First-principles data

Q: What does rVV10 give for Ga4Se3S (space group C2/m) (remark: doubtful: it relaxed to a cell whose proportions differ from the given one's by over 8%)?
A: The computed maximum bandgap in the neighbourhood of the Fermi energy is 0.550 eV and the computed energy of the lowest unoccupied state relative to the highest occupied state is 0.550 eV.

Task: estimate the HSE06 result for an In dopant on a Ge site (In_Ge) in Cd2GeAs4 (space group Pnma) (1-in-4 replacement).
Answer: computed maximum bandgap in the neighbourhood of the Fermi energy 0.614 eV and computed energy of the lowest unoccupied state relative to the highest occupied state 0.000 eV

Q: What does r2SCAN+rVV10 give for Ga2Al2B3P7 (space group Cm)?
A: The computed maximum bandgap in the neighbourhood of the Fermi energy is 0.796 eV and the computed energy of the lowest unoccupied state relative to the highest occupied state is 0.796 eV.

Q: What does TASK give for a neutral Cs interstitial in CsGaH4 (space group Pnma) (48-atom cell)?
A: The computed maximum bandgap in the neighbourhood of the Fermi energy is 5.963 eV and the computed energy of the lowest unoccupied state relative to the highest occupied state is 0.802 eV.

Task: estimate the HSE06+D3(BJ) result for an As dopant on a Te site (As_Te) (site 1 of 4) in ordered In0.25Al0.75Te (space group P6_3mc) (1-in-24 replacement).
Answer: computed maximum bandgap in the neighbourhood of the Fermi energy 0.771 eV and computed energy of the lowest unoccupied state relative to the highest occupied state 0.000 eV

Q: What does r2SCAN give for a K dopant on a Bi site (K_Bi) in barium bismuth tantalum oxide (Ba2BiTaO6) (space group R-3) (1-in-4 replacement)?
A: The computed maximum bandgap in the neighbourhood of the Fermi energy is 2.870 eV and the computed energy of the lowest unoccupied state relative to the highest occupied state is 0.000 eV.
As measured, Ba2BiTaO6 (R-3) has a band gap of 3.2 eV (film, 40 nm, optical absorption).

Task: estimate the r2SCAN result for Cl substituting for O in ilmenite NiTiO3 (space group R-3) (1 in 24) (remark: not the ground state).
Answer: computed maximum bandgap in the neighbourhood of the Fermi energy 1.870 eV and computed energy of the lowest unoccupied state relative to the highest occupied state 0.000 eV

Task: estimate the HSE06 result for a Ti dopant on a Nb site (Ti_Nb) in potassium tantalum niobium oxide (K3Ta2NbO9) (space group Cmmm) (1-in-4 replacement).
Answer: computed maximum bandgap in the neighbourhood of the Fermi energy 3.136 eV, computed energy of the lowest unoccupied state relative to the highest occupied state 0.000 eV, net spin magnetic moment per cell 1 Bohr magnetons and maximum local spin moment 0.046 Bohr magnetons

Q: What does HSE06 give for Al2O3 (space group Pm)?
A: The computed maximum bandgap in the neighbourhood of the Fermi energy is 6.273 eV and the computed energy of the lowest unoccupied state relative to the highest occupied state is 6.273 eV.
Experiment gives Al2O3 (sapphire, R-3c) a band gap of 9.0 eV.

Q: What does PBEsol give for B-type Sc2O3 (space group C2/m)?
A: The computed maximum bandgap in the neighbourhood of the Fermi energy is 3.525 eV and the computed energy of the lowest unoccupied state relative to the highest occupied state is 3.525 eV.
When Sc2O3 (cubic, Ia-3) is measured, the band gap is 6.0 eV.

Q: What does r2SCAN give for Mn substituting for Fe in K3NaFe2O8 (space group P-3m1) (1 in 4)?
A: The computed maximum bandgap in the neighbourhood of the Fermi energy is 0.857 eV and the computed energy of the lowest unoccupied state relative to the highest occupied state is 0.000 eV.

Task: estimate the LDA+U result for F substituting for O (next to 3 Na, 2 Ni and 1 Pb) in Na2NiPbO4 (space group P2/m) (6.25% F) (remark: doubtful: the moment doesn't fit the electron count, so bands are partly filled on this k-mesh).
Answer: computed maximum bandgap in the neighbourhood of the Fermi energy 0.387 eV and computed energy of the lowest unoccupied state relative to the highest occupied state 0.000 eV

Task: estimate the PBEsol result for a P dopant on a S site (P_S) (site 3 of 4) in KYGeS4 (space group P2_1) (1-in-16 replacement).
Answer: computed maximum bandgap in the neighbourhood of the Fermi energy 1.152 eV and computed energy of the lowest unoccupied state relative to the highest occupied state 0.000 eV
In experiments on undoped KYGeS4 (P21), the band gap is 3.15 eV.

Q: What does PBEsol give for a neutral Fr vacancy (V_Fr) in FrPbCO3F (space group P-6m2) (supercell size: 28 atoms)?
A: The computed maximum bandgap in the neighbourhood of the Fermi energy is 3.464 eV and the computed energy of the lowest unoccupied state relative to the highest occupied state is 0.000 eV.

Task: estimate the HSE06 result for neutral antisite Ga on the Al sublattice (Ga_Al) (3-fold site) in Ga5Al2N5P2 (space group P1) (supercell size: 28 atoms).
Answer: computed maximum bandgap in the neighbourhood of the Fermi energy 0.924 eV and computed energy of the lowest unoccupied state relative to the highest occupied state 0.924 eV

Task: estimate the HSE06 result for an O dopant on a N site (O_N) (site 2 of 5) in strontium gallium nitride (Sr3Ga3N5) (space group P-1) (1-in-20 replacement).
Answer: computed maximum bandgap in the neighbourhood of the Fermi energy 2.295 eV and computed energy of the lowest unoccupied state relative to the highest occupied state 0.000 eV